{"compound": "GeSiO4", "space_group": "I4_1md", "system": "neutral O vacancy (next to 2 Ge and 1 Si), 48-atom supercell, referenced to the pure elements", "method": "HSE", "remark": "doubtful: it includes the strain energy of another functional's geometry", "formation energy E_f [eV]": 5.3}
{"compound": "Mg5Pt4Zn4", "space_group": "P-1", "system": "neutral Pt vacancy, 26-atom cell", "method": "AM05", "average DOS within approximately ±0.4 eV of the Fermi level [states/eV per atom]": 0.298}
{"compound": "YTiNbIr2", "space_group": "I-4m2", "system": "(100) surface, 6.5 Å film", "method": "PET-OMAD-S (machine-learned potential)", "surface formation energy [J/m2]": 1.9}
{"compound": "(010)-oriented FeAs4 surface", "space_group": "C2/m", "system": "11.2 Å slab", "method": "r²SCAN", "total magnetic moment per atom [μB per atom]": 0.3}
{"compound": "SrZnC2N4", "space_group": "P2_1/m", "system": "Ge at the C position (site 1 of 2), site fraction 1/8", "method": "GGA-PBEsol", "theoretical maximum bandgap in the neighbourhood of the Fermi energy [eV]": 2.128, "theoretical HOMO-LUMO gap [eV]": 2.128}
{"compound": "(100)-oriented PuOF surface", "space_group": "P4/nmm", "system": "9.8 Å slab", "method": "rMS-RPBEl", "largest atomic spin magnetic moment [μ_B]": 5.085}
{"compound": "MgZnGeSi2O8", "space_group": "Cm", "method": "rigid-ion Morse (force field)", "mean atomic volume [Å^3/atom]": 10}
{"compound": "BaSO4", "space_group": "Pnma", "method": "SevenNet-0+D3(BJ) (machine-learned potential)", "mean atomic volume [Å^3/atom]": 15, "experiment": "volume = 14.46 Å³/atom (diffraction)"}
{"compound": "Cs2AgAuTe2", "space_group": "P-6m2", "system": "K at the Cs position, site fraction 1/8", "method": "HSE", "theoretical maximum bandgap in the neighbourhood of the Fermi energy [eV]": 0.224, "theoretical HOMO-LUMO gap [eV]": 0.224}
{"compound": "InSnBi", "space_group": "F-43m", "method": "GGA-PBEsol", "average DOS within approximately ±0.4 eV of the Fermi level [states/eV per atom]": 0.429}
{"compound": "Ge5Se6", "space_group": "C2/m", "system": "neutral Ge vacancy (site 3 of 3), 33-atom supercell, Ge-rich conditions", "method": "PET-OMat-S (machine-learned potential)", "formation energy E_f [eV]": 0.9}
{"compound": "Ta2MoN3", "space_group": "P-6m2", "system": "(11-20) surface, 4.4 Å film", "method": "GGA-PBEsol", "surface formation energy [J/m2]": 3.0}
{"compound": "Y5PtSe4", "space_group": "I4/mmm", "system": "(100) surface, 8.0 Å film", "method": "r2SCAN+D3(BJ)", "average DOS within approximately ±0.2 eV of the Fermi level [states/eV per atom]": 0.590}
{"compound": "Ti6NO", "space_group": "P-31c", "system": "neutral B interstitial defect, 64-atom supercell, referenced to the pure elements", "method": "MACE-MPA-0 (machine-learned potential)", "formation energy E_f [eV]": -0.5}
{"compound": "(001)-oriented Pd2Ag5 surface", "space_group": "C2/c", "system": "7.3 Å slab", "method": "HSE", "remark": "doubtful: it includes the strain energy of another functional's geometry", "surface formation energy [J/m2]": 1.1}
{"compound": "Ag12Zn3Ga", "space_group": "P4/mmm", "system": "neutral Ag vacancy (site 4 of 5), 32-atom cell", "method": "GGA-PBEsol", "average DOS within approximately ±0.4 eV of the Fermi level [states/eV per atom]": 0.276}